First-principles data

| Compound | Space group | System | Theory | Result | measured |
|---|---|---|---|---|---|
| FeCoB2 (iron cobalt boride) | No. 38 | +1% uniaxial strain along [100] | PBE | a 3.032 Å; lattice parameter b 2.854 Å; c 7.292 Å; density 7.179 g/cm3; average nearest-neighbor distance 1.970 Å; shortest B nearest-neighbour distance 1.847 Å | - |
| layered perovskite KLaTiO4 | - | -0.8% biaxial strain in the (001) plane | r2SCAN | a 3.808 Å; c 13.62 Å; density 4.872 g/cm3; average nearest-neighbor distance 2.118 Å; shortest La nearest-neighbour distance 2.357 Å; d_max from La to its first coordination shell 2.738 Å | unstrained KLaTiO4 (P4/nmm): a = 3.841, c = 13.47 Å (298 K, diffraction) |
| BeMnN2 (beryllium manganese nitride) | No. 194 | - | PBEsol | a 2.641 Å; c 9.307 Å; density 5.433 g/cm3; average nearest-neighbor distance 1.905 Å | - |
| TiNbCN | No. 8 | -1.5% biaxial strain in the (001) plane | r2SCAN | a 13.30 Å; lattice parameter b 3.037 Å; c 6.244 Å; density 6.767 g/cm3; average nearest-neighbor distance 2.133 Å; shortest Ti nearest-neighbour distance 2.096 Å | - |
| Ta2S5 (tantalum sulfide) | No. 12 | at 1 GPa | PBEsol | a 14.79 Å; lattice parameter b 4.694 Å; c 4.914 Å; density 5.084 g/cm3; average nearest-neighbor distance 2.277 Å; shortest Ta nearest-neighbour distance 2.181 Å | - |
| β1-divanadium hydride | - | - | PBE | a 4.443 Å; lattice parameter b 2.956 Å; c 4.464 Å; density 5.875 g/cm3; average nearest-neighbor distance 1.799 Å; cell angle beta (conventional cell) 97.23 degrees | a = 4.457, b = 3.002, c = 4.476 Å (powder, 300 K, on the paper's own axes) |
| Sc3InAlN5 (scandium indium aluminum nitride) | No. 160 | - | PBE | a 3.175 Å; c 38.46 Å; density 5.143 g/cm3; average nearest-neighbor distance 2.217 Å | - |
| NbSSe | P-6m2 | +0.75% biaxial strain in the (0001) plane | PBE+D3(BJ) | a 3.383 Å; c 23.67 Å; density 5.774 g/cm3; average nearest-neighbor distance 2.532 Å; shortest Se nearest-neighbour distance 2.584 Å; d_max from Se to its first coordination shell 2.586 Å | - |
| Fe2IrPd | P4/mmm | - | PBE | a 2.752 Å; c 7.169 Å; density 12.55 g/cm3; average nearest-neighbor distance 2.624 Å; shortest Pd nearest-neighbour distance 2.691 Å; d_max from Pd to its first coordination shell 2.752 Å | - |
| SnGeSiO6 | No. 3 | - | PBEsol | a 5.364 Å; lattice parameter b 5.992 Å; c 5.496 Å; density 3.369 g/cm3; average nearest-neighbor distance 1.692 Å; cell angle beta (conventional cell) 118.4 degrees | - |
| InAlZnO4 | R3m | +1% biaxial strain in the (0001) plane | PBE | a 3.328 Å; c 25.73 Å; density 5.475 g/cm3; average nearest-neighbor distance 1.969 Å; shortest Al nearest-neighbour distance 1.884 Å; d_max from Al to its first coordination shell 1.921 Å | - |
| Sc4GaAl3N8 (scandium gallium aluminum nitride) | No. 6 | -2% uniaxial strain along [100] | PBEsol | a 5.945 Å; lattice parameter b 3.054 Å; c 9.190 Å; density 4.646 g/cm3; average nearest-neighbor distance 2.077 Å; shortest Al nearest-neighbour distance 1.992 Å | - |
| In2GaAlO6 (indium gallium aluminum oxide) | No. 8 | +3% biaxial strain in the (001) plane | PBE | a 13.12 Å; lattice parameter b 3.318 Å; c 6.017 Å; density 5.518 g/cm3; average nearest-neighbor distance 1.945 Å; shortest O nearest-neighbour distance 1.841 Å | - |
| Ag2CuIn | P3m1 | -0.75% biaxial strain in the (0001) plane | PBEsol | a 2.953 Å; c 17.82 Å; density 9.726 g/cm3; average nearest-neighbor distance 2.735 Å; shortest Cu nearest-neighbour distance 2.475 Å; d_max from Cu to its first coordination shell 2.953 Å | - |
| hafnium zirconate | No. 50 | - | PBE | a 5.100 Å; lattice parameter b 5.254 Å; c 5.099 Å; density 8.111 g/cm3; average nearest-neighbor distance 2.062 Å | - |
| tellurium | No. 221 | - | r2SCAN | a 3.187 Å; density 6.548 g/cm3; average nearest-neighbor distance 3.187 Å | Te (hexagonal-rhombohedral, P3121): density = 6.24 g/cm³ (293 K) |
| YAgO2 (yttrium silver oxide) | No. 194 | - | PBE | a 3.531 Å; c 12.45 Å; density 5.649 g/cm3; average nearest-neighbor distance 2.126 Å; shortest Y nearest-neighbour distance 2.290 Å; d_max from Y to its first coordination shell 2.290 Å | - |
| Pd2Se3S | No. 4 | - | rev-vdW-DF2 | a 5.779 Å; lattice parameter b 5.875 Å; c 7.373 Å; density 6.393 g/cm3; average nearest-neighbor distance 2.357 Å; cell angle beta (conventional cell) 90.42 degrees | - |
| NiAs-type nickel sulphide | - | started as P-3m1 | PBE | a 3.451 Å; c 5.190 Å; density 5.631 g/cm3; average nearest-neighbor distance 2.378 Å; minimum Ni–neighbor distance d_min 2.378 Å | a = 3.42, c = 5.3 Å (β, B8), density = 5.5 g/cm³ (NiAs type) |
| TiWC (titanium tungsten carbide) | No. 156 | - | PBE | a 3.008 Å; c 4.834 Å; density 10.68 g/cm3; average nearest-neighbor distance 2.122 Å | - |
| TiVO4 | - | sheet, -0.75% uniaxial strain in its plane, at right angles to a shortest lattice vector | PBEsol | a 2.915 Å; lattice parameter b 5.037 Å; average nearest-neighbor distance 1.932 Å; out-of-plane distance between the outermost atoms 1.950 Å; shortest Ti nearest-neighbour distance 1.950 Å; d_max from Ti to its first coordination shell 1.962 Å | - |
| GeSi2 | No. 44 | - | r2SCAN | a 3.897 Å; lattice parameter b 11.68 Å; c 5.506 Å; density 3.412 g/cm3; average nearest-neighbor distance 2.369 Å | - |
| WMoSeS2Te | - | 2D form, -0.8% uniaxial strain along a shortest lattice vector | PBEsol | a 3.238 Å; lattice parameter b 5.640 Å; average nearest-neighbor distance 2.467 Å; out-of-plane distance between the outermost atoms 3.445 Å; shortest S nearest-neighbour distance 2.394 Å; d_max from S to its first coordination shell 2.420 Å | - |
| ScAl3N4 (scandium aluminum nitride) | No. 221 | - | r2SCAN | a 4.188 Å; density 4.112 g/cm3; average nearest-neighbor distance 2.094 Å | - |